Computed values

1. SnInBr3 in C2/m: PET-MAD-S 1.6 (machine-learned potential) B_0 11 GPa
2. NiCoBaSb2 in I-4m2: rev-vdW-DF2+SOC density of states N(E) averaged over approximately E_F ± 0.2 eV 1.024 states/eV per atom, highest spin magnetic moment among all atomic sites 0.761 μ_B, highest atom-resolved orbital moment m_L in absolute value 0.098 μ_B
3. AgRuSr2N in P4/mmm: PET-OMAD-S (machine-learned potential) G_VRH 36.69 GPa, Young's modulus E in the Hill approximation 93.47 GPa, stiffness matrix element C11 110.6 GPa, stiffness matrix element C12 16.60 GPa, stiffness matrix element C13 29.31 GPa, stiffness matrix element C33 328.2 GPa
4. Bi4P2Se3S in Cm: r²SCAN+D4 (remark: doubtful: it includes the strain energy of another functional's geometry) ΔH_f -0.26 eV per atom
5. NiSi2 in Fm-3m, uniaxial strain ∥ [110]: +3%: optB88-vdW (remark: without LO-TO splitting) top zone-centre optical mode 319 cm⁻¹
6. CdLi2SiSe3Te in Cm: DD-r²SCANH computed electronic band gap 2.85 eV
7. ordered Ta0.4Nb0.6N in P-6m2: PBEsol (remark: without LO-TO splitting) top zone-centre optical mode 626 cm⁻¹
8. YSc5Al4 in P4/mmm: BEEF-vdW (remark: doubtful: the average over energy may be far from the value at the Fermi level itself, and can even change the other way) density of states N(E) averaged over approximately E_F ± 0.2 eV 0.733 states/eV per atom
9. vacancy-ordered double perovskite Cs2TeCl6: PBEsol (remark: without LO-TO splitting) top zone-centre optical mode 279 cm⁻¹ [measured: highest zone-centre phonon 289 cm⁻¹ (single crystal, Raman)]
10. rutile SnO2 in P42/mnm, uniaxial strain ∥ [110]: -0.8%: HISS (remark: without LO-TO splitting) top zone-centre optical mode 823 cm⁻¹ [measured: unstrained SnO2 (rutile, P42/mnm): highest zone-centre phonon 782 cm⁻¹ (single crystal, B2g, Raman active)]
11. CrTi2 in Cmcm, under uniaxial strain of +2.4% in the [010] direction, other dimensions fixed: MN15-L computed electronic band gap 0.00 eV
12. ZnHg3STe3 in R3m: MVS hole effective mass (harmonic mean over directions) 0.268 mₑ